Simulation summary

MgB2TiO6 (space group R-3), Zr_Ti center, 1 out of 4; DFT-PBE; substitutional energy -1.10 eV
WIrO4 (space group I41md), Sb_Ir center, doped with 12.5% antimony; DFT-r2SCAN; DOS within ~0.4 eV of EF 0.439 states/eV per atom
C14 Laves phase BaMg2; PET-MAD-S 1.6 (machine-learned potential); V/N 34.6 Å^3/atom; vs observed: volume = 34.04 Å³/atom (293 K, diffraction)
r-BN (space group R3m); vdW-DF2; average electron effective mass 0.55 mₑ
SnO, V_Sn[0] center in a sheet, simulation box of 36 atoms; DFT (LDA); WF 5.49 eV
(001)-oriented ZrO2 surface (space group Pnma), 14.5 Å slab; DFT-PBEsol; average nearest-neighbor distance ⟨dNN⟩ 1.990 angstrom; slab thickness between the outermost nuclei 13.01 angstrom; shortest interatomic distance 1.938 angstrom
karrooite (MgTi2O5), (001)-oriented surface, 15.0 Å slab; DFT-PBE; ionisation energy 6.08 eV
Cu2InAlO4 (space group C2/m), (010) surface, 7.7 Å film; DFT-PBE; average nearest-neighbor distance ⟨dNN⟩ 1.886 angstrom; slab thickness between the outermost nuclei 6.466 angstrom; shortest interatomic distance 1.768 angstrom